According to DFT (r2SCAN), Cl2S3Sc4 [R-3m, No. 166] has an E_form of -2.17 eV atom⁻¹.
According to DFT (r2SCAN), NdRhSn [P-62m, No. 189] has a G of 34 GPa and a Young's modulus E of 93 GPa.
At the r2SCAN+rVV10 level, Cs2MgSnTe4 [C2/c] shows a G of 6 GPa and a Young's modulus E of 16 GPa.
At the hybrid DFT (HSE06) level, K3Ta3O6(BO3)2 [P-62m] shows a theoretical VBM–CBM gap of 4.23 eV. Measurements on it find a band gap of 4.1 eV (powder, solid-state synthesis, later study).
At the G0W0@r2SCAN level, Ba3P [P-31m, No. 162] (start: r²SCAN) shows an inelastic lifetime τ of 2 eV electrons in the G0W0 approximation of 1.5 fs, an inelastic mean free path of electrons at 2 eV from one-shot GW of 0.4 nm, a τh at 2 eV (G₀W₀) of 4.6 fs, an inelastic scattering length of holes at 2 eV in the G0W0 approximation of 0.3 nm and an inelastic mean free path of electrons at 5 eV from one-shot GW of 0.2 nm.
At the DFT (r2SCAN) level, SeTe2Y [Cmcm, No. 63] shows an electrical resistivity of a square nanowire 8 nm wide at 300 K (r2SCAN) of 28.6 μΩ·cm.
At the DFT (r2SCAN) level, L12 TiPt3 [Pm-3m] shows an average volume per atom of 15.1 A^3/atom. Experimentally, it has a volume of 14.80 Å³/atom (diffraction).
According to r2SCAN+rVV10, the (0001) surface of SiSF8 [R3] has a surface energy of 0.18 J/m^2.
At the r2SCAN+rVV10 level, K2AgGaAs2 [Ibam] shows a density of 4.50 g/cc, an E_hull (compound itself excluded from the hull) of 33 meV per atom and a cohesive energy per atom of 2.85 eV atom⁻¹.
According to DFT (PBEsol), BeLiNi2 [Fm-3m, No. 225] has a bulk modulus B0 of 140 GPa.
At the r2SCAN+rVV10 level, Cs2RbBiTe3 [P213] shows a bulk modulus B0 of 9 GPa.
At the DFT (r2SCAN) level, AlOY3 [Pm-3m, No. 221] shows a magnetization M of 0.00 μ_B/atom.
At the Meep, on r2SCAN with the gap of HSE06 level, AsRh4Sc3Te3Ti [P-42m, No. 111] (gap: HSE06, wavelength: 365, period: 100, width: 30, height: 150) shows a wire-grid PER at 365 nm of 48.5 dB and a TM transmittance of the wire-grid polarizer at 365 nm of 60 %.
At the HSE06, on the structure from r2SCAN, of the electrons alone, at long wavelengths level, BLiO2 [C2/m, No. 12] shows a birefringence Δn calculated with HSE06 of 0.153 and an index of refraction calculated with HSE06 of 1.574.
According to DFT (r2SCAN), orthorhombic BaO3Si has a density of 4.41 g/cc, an E_hull (compound itself excluded from the hull) of 15 meV per atom and a cohesive energy per atom of 6.27 eV atom⁻¹. Experimentally, BaO3Si (P212121) has a density of 4.4 g/cm³.
According to DFT (r2SCAN), HfZrAl5Si [Pmma] has a magnetization M of 0.00 μ_B/atom.